DFT results

* VReS3Te (P3m1): DFT-PBEsol density of states within about 0.2 eV of the Fermi level 0.756 states/eV per atom
* Sr3PdAs4 (Immm): DFT-r2SCAN (remark: without LO-TO splitting) highest zone-center phonon 235 cm-1
* VW2Mo5 (I4/mmm): DFT-r2SCAN (remark: without LO-TO splitting) highest zone-center phonon 278 cm-1
* K2HgSiSe4 (I-42m): PBEsol+D3 calculated smallest direct gap 1.911 eV
* BeS (P42/mnm): DFT-HSE06 calculated band gap 4.31 eV [experiment: BeS (F-43m): band gap 5.5 eV]
* Sr2YAgSe4 (P2/m): DFT-PBEsol (remark: doubtful) mean electronic relative permittivity 7.295, long-wavelength refractive index (mean over directions) 2.701
* TaRh2Cu (Pmmm): DFT-HSE06 formation energy -0.60 eV/atom
* Mg2Zn2S3Te (P3m1), at 2 GPa: SCAN+rVV10 volume 22.3 Å³/atom
* NaIn2GaI4 (P2/m), under uniaxial strain of -0.75% in the [001] direction: DFT-r2SCAN lowest optical phonon at the zone centre (negative if imaginary) 23.84 cm⁻¹, mean electronic relative permittivity 5.992, long-wavelength refractive index (mean over directions) 2.448
* K2MnCl4Br2 (I4/mmm), +2.4% biaxial strain in the (001) plane: r2SCAN+SOC magnetic moment 0.33 μB/atom
* SrN3Br (P21/m): DFT-r2SCAN (remark: doubtful) hole mass (harmonic mean over directions) 1.196 m_e
* Ti2NbBi (P4/mmm): DFT-HSE06 bulk modulus 133 GPa
* KAuSe2O8 (P-1): r2SCAN+D3(BJ)-ATM (remark: doubtful: the cell's symmetry or starting geometry may have kept it from a lower structure) mean electronic relative permittivity 2.937
* Cd2Hg2ZnS5 (R3m): DFT-PBEsol calculated smallest direct gap 0.194 eV
* TaRuNiAl (F-43m): WC (remark: doubtful: the average over energy may be far from the value at the Fermi level itself, and can even change the other way) density of states within about 0.2 eV of the Fermi level 0.823 states/eV per atom
* AlGa2PO7 (Cm): DFT-r2SCAN mean electronic relative permittivity 3.056, long-wavelength refractive index (mean over directions) 1.748
* YGaAlN3 (P63mc): PET-MAD-S 1.6 (machine-learned potential) formation energy -1.14 eV/atom
* β-PdCu: OFR2 volume 13.0 Å³/atom [experiment: volume 13.34 Å³/atom (diffraction)]
* Ti3Cu4Ga2 (P-62m): DFT-PBEsol lowest optical phonon at the zone centre (negative if imaginary) 94.21 cm⁻¹, resistivity from phonons at 300 K (in the basal plane) 89.21 μΩ cm, resistivity from phonons at 300 K (along c) 25.99 μΩ cm, electron-phonon coupling constant λ 0.289, electrons' mean free path at 300 K 4.680 nm
* Mg2Ni4AsP3 (Amm2): MACE-MPA-0 (machine-learned potential) (remark: without LO-TO splitting) highest zone-center phonon 447 cm-1
* GaAlS2Se (Cm), +2.4% strain along the [010] axis, no transverse cell relaxation: DFT-r2SCAN energy relative to the unstrained cell 4.146 meV/atom, uniaxial stress, positive in tension 2.446 GPa
* In2Ga2AsP3 (Pmm2): DFT-HSE06 calculated band gap 1.37 eV
* Sr2ScTaO6 (I4/m): HISS+SOC calculated band gap 5.80 eV
* HfNbS2Te2 (P3m1): PET-MAD-S 1.6 (machine-learned potential) (remark: doubtful: it includes the strain energy of another functional's geometry) formation energy -1.10 eV/atom